Simulation summary

Q: What does PBE+D3(BJ) give for GeSiSn₂(112̄0) (space group #160) (6.3 Å layer with hydrogen surface passivation)?
A: The electron affinity is 3.37 eV.

Task: estimate the DFT-PBEsol result for AlTaO₄ (aluminum orthotantalate) (space group #109).
Answer: volume 10.4 Å³ per atom
As measured, AlTaO4 (C2/m) has a volume of 11.73 Å³/atom (diffraction).